Computed values

Q: What does SevenNet-0 (machine-learned potential) give for Hf4FeCu3 [P4/mmm]?
A: The shear modulus (VRH average) is 25.09 GPa, the E_VRH is 70.60 GPa, the single-crystal elastic constant C11 is 158.6 GPa, the single-crystal elastic constant C12 is 121.5 GPa, the single-crystal elastic constant C13 is 112.5 GPa and the single-crystal elastic constant C33 is 137.8 GPa.

Q: What does PET-OMat-S (machine-learned potential) give for Pt2AgCu2 [I4mm]?
A: The shear modulus (VRH average) is 54.97 GPa, the E_VRH is 148.0 GPa, the single-crystal elastic constant C11 is 254.3 GPa, the single-crystal elastic constant C12 is 106.1 GPa, the single-crystal elastic constant C13 is 138.6 GPa and the single-crystal elastic constant C33 is 179.3 GPa.

Task: estimate the DFT (r2SCAN) result for Ga2AlAs2Bi [P3m1].
Answer: shear modulus (VRH average) 35.28 GPa, E_VRH 88.47 GPa, single-crystal elastic constant C11 112.2 GPa, single-crystal elastic constant C12 39.01 GPa, single-crystal elastic constant C13 25.75 GPa and single-crystal elastic constant C33 134.0 GPa

Q: What does DFT (PBEsol) give for SrFeSb2O6 [R3] (on the lattice of CaFeSb2O6)?
A: The shear modulus (VRH average) is 25.98 GPa, the E_VRH is 69.93 GPa, the single-crystal elastic constant C11 is 214.5 GPa, the single-crystal elastic constant C12 is 143.7 GPa, the single-crystal elastic constant C13 is 83.50 GPa and the single-crystal elastic constant C33 is 48.84 GPa.

Task: estimate the DFT (r2SCAN) result for VNiSb [P6_3/mmc] (remark: doubtful).
Answer: shear modulus (VRH average) 57.50 GPa, E_VRH 149.7 GPa, highest zone-center phonon frequency of the computed cell 261.2 1/cm, νH 0.302, speed of sound (longitudinal, polycrystalline) 4.866 km s⁻¹ and polycrystalline shear wave velocity 2.591 km s⁻¹

Task: estimate the MACE-MPA-0 (machine-learned potential) result for FeNi4Cd3 [P4/mmm].
Answer: shear modulus (VRH average) 39.81 GPa, E_VRH 107.3 GPa, single-crystal elastic constant C11 151.8 GPa, single-crystal elastic constant C12 97.05 GPa, single-crystal elastic constant C13 108.8 GPa and single-crystal elastic constant C33 126.7 GPa

Q: What does PET-OMat-S+D3(BJ) (machine-learned potential) give for AgLiIn2Te4 [Aem2]?
A: The shear modulus (VRH average) is 8.99 GPa, the E_VRH is 24.64 GPa, the highest zone-center phonon frequency of the computed cell is 360.8 1/cm, the energy difference ΔE with respect to the I-4 ordered configuration is 27.99 meV atom⁻¹, the νH is 0.370 and the speed of sound (longitudinal, polycrystalline) is 2.837 km s⁻¹.

Q: What does MACE-MPA-0 (machine-learned potential) give for Mg2SiGeO6 [C2/m]?
A: The shear modulus (VRH average) is 78.31 GPa, the E_VRH is 205.7 GPa, the νH is 0.313, the speed of sound (longitudinal, polycrystalline) is 7.940 km s⁻¹, the polycrystalline shear wave velocity is 4.142 km s⁻¹ and the Debye characteristic temperature from elastic data is 665.2 K.

Q: What does SevenNet-0 (machine-learned potential) give for Sr6CSCl6 [P4/mmm]?
A: The shear modulus (VRH average) is 19.12 GPa, the E_VRH is 49.27 GPa, the single-crystal elastic constant C11 is 86.04 GPa, the single-crystal elastic constant C12 is 13.54 GPa, the single-crystal elastic constant C13 is 15.42 GPa and the single-crystal elastic constant C33 is 88.16 GPa.

Task: estimate the DFT (r2SCAN) result for CsRbMgFeH6 [P3m1].
Answer: shear modulus (VRH average) 13.77 GPa, E_VRH 34.46 GPa, single-crystal elastic constant C11 37.55 GPa, single-crystal elastic constant C12 15.58 GPa and single-crystal elastic constant C13 0.02 GPa

Task: estimate the SevenNet-l3i5 (machine-learned potential) result for NbAu6Ag [C2/m].
Answer: shear modulus (VRH average) 16.11 GPa, E_VRH 46.55 GPa, νH 0.445, speed of sound (longitudinal, polycrystalline) 3.184 km s⁻¹, polycrystalline shear wave velocity 1.004 km s⁻¹ and Debye characteristic temperature from elastic data 130.0 K

Task: estimate the rVV10 result for Ni2BrCl3 [P1] (P1 order with 36% unlike pairs) (remark: doubtful: it relaxed to a cell whose proportions differ from the given one's by over 8%).
Answer: shear modulus (VRH average) 10.06 GPa, E_VRH 26.66 GPa, highest zone-center phonon frequency of the computed cell 344.4 1/cm, relative energy vs. the P1 ordering with 50% heteroatomic pairs 0.323 meV atom⁻¹ and νH 0.325

Q: What does rigid-ion Morse (force field) give for ZnTiGeO5 [C2/c]?
A: The shear modulus (VRH average) is 71.09 GPa, the E_VRH is 183.6 GPa, the νH is 0.291, the speed of sound (longitudinal, polycrystalline) is 7.212 km s⁻¹, the polycrystalline shear wave velocity is 3.915 km s⁻¹ and the Debye characteristic temperature from elastic data is 569.7 K.

Task: estimate the rigid-ion Morse (force field) result for alpha-cristobalite SiO2 [P41212].
Answer: shear modulus (VRH average) 38.92 GPa, E_VRH 66.31 GPa, single-crystal elastic constant C11 61.09 GPa, single-crystal elastic constant C12 8.75 GPa, single-crystal elastic constant C13 -4.99 GPa and single-crystal elastic constant C33 40.58 GPa
Experimentally, it has a shear modulus of 39.1 GPa (Hill average of Brillouin-scattering elastic constants), a Young's modulus of 65 GPa (low cristobalite, 296 K), a C11 of 59.4 GPa (Brillouin scattering), a C12 of 3.8 GPa (single crystal, Brillouin scattering), a C13 of -4.4 GPa (single crystal, Brillouin scattering) and a C33 of 42.4 GPa (Brillouin scattering).

Q: What does PET-OMat-S (machine-learned potential) give for o-hafnium dioxide [Pca2_1]?
A: The shear modulus (VRH average) is 109.2 GPa, the E_VRH is 278.6 GPa, the νH is 0.275, the speed of sound (longitudinal, polycrystalline) is 5.829 km s⁻¹, the polycrystalline shear wave velocity is 3.247 km s⁻¹ and the Debye characteristic temperature from elastic data is 480.5 K.
Experiment gives HfO2 (P21/c) a shear modulus of 109.2 GPa (powder, sonic resonance at room temperature) and a Debye temperature of 484 K (polycrystal, from elastic constants, from sonic-resonance elastic moduli). Experiment gives HfO2 (monoclinic, P21/c) a Young's modulus of 240 GPa (298 K). Experiment gives HfO2 (phase not stated) a Poisson's ratio of 0.25 (bulk value).

Task: estimate the PET-OMAD-S+D3(BJ) (machine-learned potential) result for Bi7SbSe12 [Pm].
Answer: shear modulus (VRH average) 22.63 GPa, E_VRH 58.86 GPa, νH 0.301, speed of sound (longitudinal, polycrystalline) 3.112 km s⁻¹, polycrystalline shear wave velocity 1.662 km s⁻¹ and Debye characteristic temperature from elastic data 187.4 K

Task: estimate the PET-OMat-S (machine-learned potential) result for HfCrAl6 [P4/mmm].
Answer: shear modulus (VRH average) 81.33 GPa, E_VRH 193.2 GPa, single-crystal elastic constant C11 185.5 GPa, single-crystal elastic constant C12 62.81 GPa, single-crystal elastic constant C13 54.79 GPa and single-crystal elastic constant C33 213.8 GPa

Q: What does rev-vdW-DF2 give for antimony(III) selenide [P-3m1]?
A: The shear modulus (VRH average) is 15.89 GPa, the E_VRH is 41.23 GPa, the single-crystal elastic constant C11 is 76.29 GPa, the single-crystal elastic constant C12 is 26.80 GPa, the single-crystal elastic constant C13 is 18.66 GPa and the single-crystal elastic constant C33 is 41.40 GPa.

Q: What does SevenNet-0 (machine-learned potential) give for Ru7Ni [Fm-3m]?
A: The shear modulus (VRH average) is 20.38 GPa, the E_VRH is 59.69 GPa, the single-crystal elastic constant C11 is 295.4 GPa, the single-crystal elastic constant C12 is 268.0 GPa, the single-crystal elastic constant C44 is 26.63 GPa and the νH is 0.464.

Task: estimate the MACE-MPA-0 (machine-learned potential) result for FePt12In3 [P4/mmm].
Answer: shear modulus (VRH average) 64.03 GPa, E_VRH 173.4 GPa, single-crystal elastic constant C11 258.3 GPa, single-crystal elastic constant C12 164.2 GPa, single-crystal elastic constant C13 169.3 GPa and single-crystal elastic constant C33 260.4 GPa

Q: What does PET-OMat-S (machine-learned potential) give for Pt5NiPdSi2 [I-4m2]?
A: The shear modulus (VRH average) is 48.95 GPa, the E_VRH is 134.0 GPa, the single-crystal elastic constant C11 is 223.3 GPa, the single-crystal elastic constant C12 is 165.5 GPa, the single-crystal elastic constant C13 is 138.4 GPa and the single-crystal elastic constant C33 is 204.8 GPa.

Q: What does DFT-LDA give for LiAgSnN2 [P-4m2]?
A: The shear modulus (VRH average) is 45.53 GPa, the E_VRH is 119.5 GPa, the single-crystal elastic constant C11 is 200.0 GPa, the single-crystal elastic constant C12 is 94.50 GPa, the single-crystal elastic constant C13 is 64.21 GPa and the single-crystal elastic constant C33 is 138.8 GPa.

Q: What does MACE-MPA-0 (machine-learned potential) give for CaZn2O3 [I-4m2]?
A: The shear modulus (VRH average) is 25.84 GPa, the E_VRH is 71.15 GPa, the single-crystal elastic constant C11 is 164.9 GPa, the single-crystal elastic constant C12 is 66.02 GPa, the single-crystal elastic constant C13 is 86.74 GPa and the single-crystal elastic constant C33 is 93.15 GPa.

Q: What does PET-MAD-S 1.6 (machine-learned potential) give for NaHgS [C2/m]?
A: The shear modulus (VRH average) is 6.67 GPa, the E_VRH is 17.52 GPa, the νH is 0.313, the speed of sound (longitudinal, polycrystalline) is 2.150 km s⁻¹, the polycrystalline shear wave velocity is 1.122 km s⁻¹ and the Debye characteristic temperature from elastic data is 125.1 K.